DFT results

Formula, Symmetry, Theory, Os spin magnetic moment ms [μB], expt.
CsOs₂O₆, "Fd3̄m, #227", DFT-LDA, 0.00, -
rutile OsO₂, -, DFT-LDA, 0.00, -
LiCa₃OsO₆, "R3̄c, #167", r²SCANh, 1.36, "ordered moment 2.2 μB (for Os, neutron powder diffraction)"
C14 LaOs₂, -, PBE0, 0.00, -
perovskite NaOsO₃, -, r2SCAN meta-GGA, 1.06, "ordered moment 1 μB (for Os, by neutrons and x-rays)"